DFT results

When Ga2PAs in No. 31 is calculated with mBJ, the hole effective mass (harmonic mean over directions) is 0.265 mₑ.
We ran r2SCAN+D3(BJ) on W2S3Se in No. 187 (P-6m2 configuration, 15% heteroatomic pairs) and found that its formation enthalpy is -0.88 eV/atom.
We ran PBE on TaTiSiGe in No. 8 and found that its computed band gap is 0.00 eV.
In the lab, Ir (Fm-3m) shows a volume of 14.15 Å³/atom (diffraction). When Ir in No. 229 is calculated with r²SCAN, the mean atomic volume is 14.8 A^3/atom.
When Zn5MgO6 in No. 146 (-2% isotropic strain within the (0001) plane) is calculated with PBE, the mean atomic volume is 12.1 A^3/atom.
We ran PET-MAD-S 1.6 (machine-learned potential) on Sn4PbTe5 in No. 139 (uniaxially strained by +3% along [100]) and found that its mean atomic volume is 33.4 A^3/atom.
Measurements on CuCl (F-43m) find a highest zone-centre phonon of 166 cm⁻¹ (4.2 K, inelastic neutron scattering). When CuCl in No. 225 is calculated with PBEsol (remark: without LO-TO splitting), the top zone-centre optical mode is 59 cm⁻¹.
We ran PBEsol on NiPtCoFe in No. 47 (remark: doubtful) and found that its average Fermi velocity is 3.412 10⁵ m/s.
When Mn5Si3 (P63/mcm) is measured, the ordered moment is 2.3 μB (for Mn, the largest of the sites' moments). We ran PBE on hexagonal Mn5Si3 in P63/mcm and found that its DOS within ~0.4 eV of E_F is 0.933 states/eV per atom, its spin polarization around the Fermi energy is 1.03 % and its largest local spin magnetic moment μ_spin is 2.678 μ_B.
We ran HSE06 on Sn3Sb4 in P63/m (at 3 GPa) and found that its computed band gap is 0.00 eV.
We ran SCAN on Co3Fe in Pm-3m and found that its mean atomic volume is 10.9 A^3/atom.
When Al2Cu2Pd2Au3 in No. 156 (uniaxially strained by -0.75% along [0001]) is calculated with PBEsol, the mean transverse normal strain is 0.226 %.
We ran PW91 on a two-dimensional structure of AgP2BiSe6 (remark: doubtful) and found that its IP is 5.77 eV.
We ran WC on TiVC2 in R-3m (on the lattice of TiTaC2) and found that its DOS within ~0.2 eV of E_F is 0.458 states/eV per atom.
We ran LDA on Co4Mn3 in No. 166 (-3% isotropic strain within the (0001) plane) and found that its unit cell dimension a is 2.321 angstrom, its c-axis length is 41.95 angstrom, its density ρ is 10.19 g cm⁻³, its mean distance to the closest neighbouring atom is 2.321 angstrom, its distance from cobalt to the closest atom in its first coordination shell is 2.321 angstrom and its maximum first-shell bond length around cobalt is 2.432 angstrom.
We ran LDA (VWN) on CoPtCu2 in Cmmm (on the lattice of CoNiCu2) and found that its DOS within ~0.2 eV of E_F is 1.044 states/eV per atom, its average Fermi velocity is 2.957 10⁵ m/s, its spin polarization around the Fermi energy is -61.30 % and its largest local spin magnetic moment μ_spin is 1.544 μ_B.